Simulation summary

[rev-vdW-DF2] monoclinic C10H8I2N2Pt (C2/c), under 4 GPa (remark: doubtful): conduction-band effective mass = 2.44 m_e
[DFT (r2SCAN)] orthorhombic NaNbS3 (Amm2): hole conductivity effective mass (directional harmonic mean) = 0.587 m_e
[DFT (PBEsol)] trigonal Mg2Hg3ZnS6 (P3m1), in the unit cell of Cd2Hg3ZnS6: isotropic shear modulus μ (Hill approximation) = 18.75 GPa, VRH Young's modulus = 50.25 GPa, elastic modulus C11 = 77.40 GPa, elastic modulus C12 = 42.02 GPa, elastic modulus C13 = 34.83 GPa
[DFT (PBEsol)] monoclinic ZrPtSi3 (P2/m), in the unit cell of ZrNiSi3: electronic density of states near the Fermi level (within about 0.2 eV) = 0.218 states/eV per atom
[hybrid DFT (HSE06)] monoclinic Y2C3N6 (C2/m), +1.2% (001) biaxial strain: calculated E_g (direct) = 3.823 eV
[hybrid DFT (HSE06)] LaNiBi2 (P4/nmm) (remark: doubtful: it includes the strain energy of another functional's geometry): ΔE_f = -0.69 eV atom⁻¹
[PET-OMat-S+D3(BJ) (machine-learned potential)] triclinic C14H12Cl6Si2 (P-1), under 0.5 GPa: average volume per atom = 12.7 Å^3/atom [experiment: C14H12Cl6Si2 (P-1) at ambient pressure: volume 13.78 Å³/atom (293 K, diffraction)]
[mBEEF] tetragonal UFeGa5 (P4/mmm), +3% uniaxial deformation along [110] (remark: doubtful): electronic density of states near the Fermi level (within about 0.2 eV) = 0.754 states/eV per atom, spin polarization around the Fermi energy = 31.50 %, largest on-site spin moment = 2.074 μB